DFT results

formula, symmetry, case, theory, remark, result, expt.
hexagonal YKO₂, #194, -, HSE06, -, calculated least direct gap 5.72 eV; calculated band gap with spin-orbit coupling 5.69 eV; density 4.15 g/cm³; energy above competing phases -122 meV/atom, -
orthorhombic Zn₃Hg₃Se₄S₂, #43, -, r2SCAN+rVV10, -, calculated least direct gap 0.63 eV, -
tetragonal MgGeP₂, #92, -, HSE06, -, calculated least direct gap 2.37 eV, "MgGeP2 (sphalerite, F-43m): band gap 2.0 eV"
RaSn2O5, P21/c, -, HSE06, -, calculated least direct gap 4.01 eV; calculated band gap with spin-orbit coupling 3.97 eV; density 7.43 g/cm³; energy above competing phases 7 meV/atom, -
orthorhombic LiRbO, #62, -, HSE06, -, calculated least direct gap 3.29 eV; calculated band gap with spin-orbit coupling 3.28 eV; density 3.35 g/cm³; energy above competing phases -10 meV/atom, -
CdI2-type HfS₂, -, spin polarisation off, r2SCAN+rVV10, -, calculated least direct gap 2.22 eV, -
rhombohedral Na₂SnS₆H₆, #148, -, HSE06, -, calculated least direct gap 3.39 eV, -
Cu2HgTeI2, Cmc21, -, HSE06, -, calculated least direct gap 2.01 eV, -
trigonal Ti₃Nd₂O₉, #165, -, HSE06, 4f levels left out, calculated least direct gap 3.81 eV, -
Ba2SrMgTa2O9, P-3m1, -, HSE06, -, calculated least direct gap 5.03 eV, -
orthorhombic Nd₂Se₃, #62, -, HSE06, 4f levels left out, calculated least direct gap 0.93 eV, Nd2Se3 (I-43d): band gap 1.6 eV
triclinic V₇TaLu₃SiO₂₄, #1, -, HSE06, -, calculated least direct gap 2.60 eV; density 5.89 g/cm³, -
Rb2Ba2Ca3H12, R-3, -, HSE06, -, calculated least direct gap 4.07 eV; calculated band gap with spin-orbit coupling 3.97 eV, -
tetragonal TaO₂F, #123, -, HSE06, -, calculated least direct gap 4.56 eV, "TaO2F (perovskite-type with empty A site, Pm-3m): band gap 4.1 eV (powder, diffuse reflectance)"
rhombohedral Sn₂Na₄Ge₃O₁₂, #167, -, HSE06, -, calculated least direct gap 4.32 eV; calculated band gap with spin-orbit coupling 4.33 eV, -
tetragonal Zn₂CdMgSe₄, #121, -, HSEsol, -, calculated least direct gap 2.32 eV; calculated band gap with spin-orbit coupling 2.18 eV; density 4.94 g/cm³; energy above competing phases 21 meV/atom, -
rhombohedral Zn₄Mg₁₅O₁₉, #148, -, HSE06, -, calculated least direct gap 5.25 eV; density 4.33 g/cm³; energy above competing phases 25 meV/atom, -
monoclinic In₂SiO₅, #15, -, HSE06, -, calculated least direct gap 3.55 eV; calculated band gap with spin-orbit coupling 3.52 eV; density 5.62 g/cm³; energy above competing phases 16 meV/atom, -
orthorhombic W₃Bi₂O₁₂, #29, -, HSE06, -, calculated least direct gap 3.48 eV; calculated band gap with spin-orbit coupling 3.41 eV, -
BaBeH2F2, Pnma, -, HSE06, -, calculated least direct gap 5.45 eV, -
cubic AlBa₂KO₄, #198, -, HSE06, -, calculated least direct gap 5.06 eV, -
orthorhombic Sn₃Zn₂CdN₆, #33, -, HSE06, -, calculated least direct gap 1.18 eV; calculated band gap with spin-orbit coupling 1.18 eV, -
orthorhombic PdCs₂Sb₂, #63, -, HSE06, -, calculated least direct gap 1.47 eV; calculated band gap with spin-orbit coupling 1.25 eV, -
Rb4Hf2B7N7F12, P3, -, r2SCAN, -, calculated least direct gap 5.30 eV, -
cubic Ta₂Cd₂O₇, #227, -, HSE06, -, calculated least direct gap 4.09 eV, -
orthorhombic HgAgTeI, #51, -, HSE06+D3, -, calculated least direct gap 1.90 eV; density 7.43 g/cm³, -
trigonal Bi₅MoNa₆Rb₁₁Cl, #157, -, HSE06, -, calculated least direct gap 0.72 eV, -
monoclinic GaBiF₈, #12, -, HSE06, -, calculated least direct gap 4.87 eV, -
Na4Hf2Si3O12, R-3c, -, HSE06, -, calculated least direct gap 6.12 eV, -
triclinic Mo₃Hg₂I₈, #2, -, HSE06, -, calculated least direct gap 2.32 eV, -
monoclinic SnCu₂Cs₂Se₂S₂, #15, -, r2SCAN+rVV10, -, calculated least direct gap 1.71 eV, -
orthorhombic VAgK₂Se₄, #70, -, r2SCAN+rVV10, -, calculated least direct gap 1.01 eV, -